Calculated properties

In the lab, PbSb2O6 (P-31m) shows an optical gap of 3.54 eV (taking the edge as indirect, at an unstated temperature, by diffuse reflectance, on a powder). Calculations on orthorhombic PbSb2O6 in Pmma, no. 51 with BLYP yield a calculated band gap of 1.49 eV. Calculations on a sheet of AmOI with rev-vdW-DF2+U+SOC yield a calculated band gap of 1.77 eV.